First-principles data

compound, symmetry, system, functional, remark, result, expt.
rhombohedral RhAg2CsF6, "R-3, #148", -, TASK, doubtful, orientationally averaged effective hole mass (harmonic average) 8.660 m0, -
Zr2RuZn, P4/mmm, -, GGA-PBEsol, -, lowest optical-branch frequency at the BZ center (negative for an imaginary mode) 112.5 cm^-1, -
orthorhombic AlIn4PAs4, "Imm2, #44", external pressure of 4.5 GPa, MS-PBEl, -, computed band gap 0.80 eV, -
CdI2-type hafnium disulfide, -, +0.5% isotropic strain within the (0001) plane, DFT-LDA, without LO-TO splitting, highest optical phonon frequency at Γ 341 cm^-1, unstrained HfS2 (P-3m1): highest zone-centre phonon 338 cm⁻¹ (Raman at room temperature)
tetragonal WCdBa2O6, "I4/m, #87", external pressure of 4 GPa, SevenNet-l3i5 (machine-learned potential), -, volume 14.8 Å³ per atom, -
Nb2Ti2C3, R3m, on the lattice of Nb2V2C3, HSE06 hybrid DFT, -, "near-Fermi-level density of states (DOS, window half-width ≈ 0.2 eV) 0.287 states/eV per atom", -
monoclinic Bi2BaO4, "C2/m, #12", +1.2% isotropic strain within the (100) plane, RS-DDH, -, computed minimum vertical band gap 4.241 eV, -
monoclinic Sr2Ge4Te5S, "C2/m, #12", -, r2SCAN meta-GGA, -, volume 29.3 Å³ per atom, -
NbMnTe4, P2/m, -, r2SCAN+SOC, -, net magnetic moment μ 0.70 μB/atom, -
Ba2Cu3S5, Cmmm, -, r2SCAN meta-GGA, -, volume 24.0 Å³ per atom, -
MgCu2SiS4, I-42m, +1.5% biaxial strain in the (001) plane, r2SCAN meta-GGA, -, volume 18.8 Å³ per atom, "unstrained MgCu2SiS4 (Pmn21): volume 18.83 Å³/atom (293 K, diffraction)"
monoclinic AlNaS2, "C2/c, #15", -, r2SCAN meta-GGA, doubtful, orientationally averaged effective hole mass (harmonic average) 1.718 m0, -
TaGaCo2, I4/mmm, -, MACE-MPA-0 (machine-learned potential), -, highest phonon frequency at q = 0 for the cell used in the calculation 244.2 cm^-1, -
Ta2VC2Si, I4mm, -, r2SCAN+SOC, -, "near-Fermi-level density of states (DOS, window half-width ≈ 0.2 eV) 0.346 states/eV per atom", -
monoclinic Al3Ag2CuS6, "C2, #5", -, GGA-PBEsol, -, orientationally averaged effective hole mass (harmonic average) 0.544 m0; Hill-averaged shear modulus GH 24.43 GPa; Hill-averaged Young's modulus 66.54 GPa; highest phonon frequency at q = 0 for the cell used in the calculation 446.1 cm^-1; energy relative to the composition-weighted average of CuAlS2 and AgAlS2 in their P-4m2 forms 11.25 meV per atom; Poisson's ratio (Hill) 0.362, -
orthorhombic MnO (manganese(II) oxide), "Cmc21, #36", -2% isotropic strain within the (001) plane, TASK, -, net magnetic moment μ 0.00 μB/atom, -